Cs4V2O3S4 (Pnma): theory against experiment

Volume: calculated: r²SCAN+rVV10 27.25 Å³/atom | experiment: 27.52 Å³/atom (diffraction)